1. InWO3 (P-1), no spin: r²SCAN ΔEf -1.83 eV atom⁻¹
2. Ge1 Mn2 Sr1 (C2/m): r²SCAN ΔEf -0.34 eV atom⁻¹
3. Cu4 Ni1 P2 (Pbcm): r²SCAN+rVV10 ΔEf -0.14 eV atom⁻¹
4. Ga8 Ho3 In1 Ru3 (Pm-3m): r²SCAN ΔEf -0.64 eV atom⁻¹
5. Se6 Sn1 Zr2 (P-31m): r²SCAN+rVV10 ΔEf -1.13 eV atom⁻¹
6. Cu2 O4 Y1 (C2/c): HSE06 ΔEf -1.73 eV atom⁻¹
7. Ru3 Si1 (Pmma): r²SCAN ΔEf -0.29 eV atom⁻¹
8. Be4 S4 Sn1 (Imm2): r²SCAN+rVV10 ΔEf -0.97 eV atom⁻¹
9. monoclinic CoGe (C2/m), no spin: r²SCAN ΔEf -0.05 eV atom⁻¹
10. Pd8 Si1 (P-31m): r²SCAN ΔEf -0.19 eV atom⁻¹
11. La2 Nb1 O5 (C2/m): r²SCAN ΔEf -3.44 eV atom⁻¹
12. γ-triphosphorus pentanitride (Imm2), no spin: r²SCAN+rVV10 ΔEf -0.41 eV atom⁻¹ [observed: P3N5 (phase not stated): formation enthalpy = -298 kJ/mol]
13. Al2 F7 O2 (P-1): r²SCAN+rVV10 ΔEf -2.86 eV atom⁻¹
14. HfGa (C2/c), no spin: r²SCAN ΔEf -0.51 eV atom⁻¹
15. As8 Ga7 In1 (F-43m): r²SCAN ΔEf -0.43 eV atom⁻¹
16. Co1 Hf1 V2 (R3m): r²SCAN ΔEf -0.19 eV atom⁻¹
17. O4 Pt1 Ti1 (P21/c), no spin: r²SCAN ΔEf -1.97 eV atom⁻¹
18. Au1 In1 Zr1 (F-43m): r²SCAN ΔEf -0.62 eV atom⁻¹
19. Cu2 Fe1 Ga1 S4 (I-42m): r²SCAN ΔEf -0.60 eV atom⁻¹
20. Ac1 Co1 O3 (Ibam): r²SCAN+U ΔEf -2.55 eV atom⁻¹
21. Mg1 Si5 (P3): r²SCAN ΔEf 0.07 eV atom⁻¹
22. Ca3 O2 (P21/m): r²SCAN ΔEf -2.53 eV atom⁻¹
23. Na2TcPb (P-6m2): r²SCAN ΔEf -0.14 eV atom⁻¹
24. Mo4 O11 Sr4 (Pba2): r²SCAN ΔEf -2.25 eV atom⁻¹
25. Ca1 Mn2 N3 (P2/c): r²SCAN ΔEf -0.53 eV atom⁻¹
26. Co2FeGe (Cmcm): r²SCAN ΔEf -0.16 eV atom⁻¹ [observed: Co2FeGe (Fm-3m): formation enthalpy = -46 kJ/mol (give or take 0.022, at 298 K, by direct synthesis calorimetry)]
27. Ge1 K1 Nb1 O6 Sr1 (P63/mmc): r²SCAN ΔEf -2.60 eV atom⁻¹
28. Co1 Pd1 Sn1 (P4/nmm): r²SCAN ΔEf -0.09 eV atom⁻¹
29. Ni2GaAs (Pmn21): r²SCAN+rVV10 ΔEf -0.34 eV atom⁻¹
30. Co1 Mn3 Sc1 Zr1 (P63mc): r²SCAN ΔEf -0.16 eV atom⁻¹
31. PdSi2P3 (Imm2): r²SCAN ΔEf -0.31 eV atom⁻¹
32. Mg1 Mo3 N6 V1 (P-6c2): PBEsol ΔEf -0.86 eV atom⁻¹